Simulation summary

GaInLa (P-62m) was studied in r2SCAN, where its atomic volume equals 26 Å3/atom. Ge3Si (I-42d) was studied in GFN1-xTB (tight binding), where its atomic volume equals 24 Å3/atom. Within PBEsol, Ag3Ni3Sn2 (R-3m) is found to have an atomic volume of 15 Å3/atom. AsNa2O10PTe2 (P1) was studied in r2SCAN, where its atomic volume equals 14 Å3/atom. Within r2SCAN+D3(BJ)-ATM+SOC, In2SSe (P6_3mc) is found to have an atomic volume of 28 Å3/atom. AgNdSn (P6_3mc) was studied in r2SCAN, where its atomic volume equals 26 Å3/atom. Ba2Sb2Sr (P-3m1) was studied in r2SCAN, where its atomic volume equals 43 Å3/atom. MoNi3 (P6_3/mmc) was studied in PBEsol, where its atomic volume equals 11 Å3/atom. Experimentally, MoNi3 (Pmmn) has a volume of 11.90 Å³/atom (diffraction).